Formula; Symmetry; Case; Theory; Remark; Result; observed
Mo2S3Se; P3m1; +1% uniaxial strain along [11-20], other dimensions held; PBE+D3(BJ); -; lowest optical phonon at the zone centre (negative if imaginary) 34.05 cm⁻¹; -
MgZn4O5; R-3m; -; MACE-MPA-0 (machine-learned potential); -; volume 10 Å³/atom; -
Mg2AsBr; No. 160; -; PET-OMat-S (machine-learned potential); -; lowest optical phonon at the zone centre (negative if imaginary) 41.50 cm⁻¹; -
SnZrS3Se; No. 156; -; PBE+D3(BJ); -; energy of formation -1.0 eV/atom; -
Ga3InSe2S2; No. 156; external pressure of 3 GPa; HSE06@PBE; -; calculated smallest direct gap 1.825 eV; -
Sn5SSeTe3; No. 107; +1% equibiaxial strain in (110); GGA-PBE; -; strain normal to the (110) plane -0.113 %; -
hexagonal Ni2In; P63/mmc; -; GGA-PBE; -; volume 14 Å³/atom; volume 13.56 Å³/atom (diffraction)
GaAlBi2; P3m1; +1% biaxial strain in the (0001) plane; PET-OMAD-S (machine-learned potential); -; volume 32 Å³/atom; -
Fe2CoNi; P4/mmm; -0.75% uniaxial strain along [100]; PET-OMat-S (machine-learned potential); -; "energy relative to the unstrained cell 0.216 meV/atom; uniaxial stress, positive in tension -0.767 GPa"; -
CrFeO3; R3c; -1% biaxial strain in the (0001) plane; GGA-PBE; -; volume 10 Å³/atom; -
TiAl2O5; No. 36; uniaxial strain ε = +2% along [010]; rigid-ion Morse (force field); -; "energy relative to the unstrained cell 3.292 meV/atom; uniaxial stress, positive in tension 5.153 GPa"; -
Ti2TaVSi4; Pmmm; -; GGA-PBE; -; density of states within about 0.2 eV of the Fermi level 0.574 states/eV per atom; -
PdAuTa2; No. 47; -; GGA-PBE; -; energy of formation -0.2 eV/atom; -
Al2GaBP4; No. 25; -; MACE-MPA-0 (machine-learned potential); -; energy of formation -0.3 eV/atom; -
NbReS4; -; sheet, +0.8% biaxial strain in its plane; GGA-PBE; doubtful: the k-points may have missed a band edge, or a crossing of bands; mean electron mass 0.83 m_e; -
Ge2SeTe; No. 8; Cm-type order, 56% pairs of dissimilar atoms; DFT-LDA; -; calculated band gap 0.3 eV; -
MoWO4; No. 8; external pressure of 3 GPa; PBE+D3(BJ); doubtful; mean electron mass 0.64 m_e; -
GaAl6NAs6; Cm; -; r²SCAN; doubtful; mean electron mass 0.55 m_e; -
C2SiN4; No. 122; -; HSE06@PBE; -; calculated band gap 4.1 eV; -
SiGe; No. 156; -; DFT-LDA; doubtful: the k-points may have missed a band edge, or a crossing of bands; calculated band gap 0.3 eV; Si0.5Ge0.5 (alloy, amorphous): optical gap 1.45 eV (film, hydrogenated a-Si,Ge:H, about 50 at.% Ge, glow discharge, Tauc plot)
FeAs; Fm-3m; -; MS2; "not the ground state; doubtful: it includes the strain energy of another functional's geometry"; energy of formation 0.3 eV/atom; FeAs (westerveldite, Pnma): formation enthalpy -43.51 kJ/mol, or -0.2255 eV/atom (298.15 K)
WS2; P63/mmc; at 2 GPa; PBE+D3(BJ); -; "lowest optical phonon at the zone centre (negative if imaginary) 35.93 cm⁻¹; mean electronic relative permittivity 12.08"; WS2 (3R, R3m) at ambient pressure: electronic permittivity 6.8 (along c, from reflectance at 0.83 um, at liquid-nitrogen temperature)
Zr3HfSi4; No. 59; lattice parameters set to HfTi3Si4 values; GGA-PBEsol; -; "mean distance to the nearest neighbour 2.606 Å; mean distance from the Zr site to its first shell of neighbours 2.787 Å"; -
WZrO2; No. 174; external pressure of 8 GPa; GGA-PBE; -; volume 12 Å³/atom; -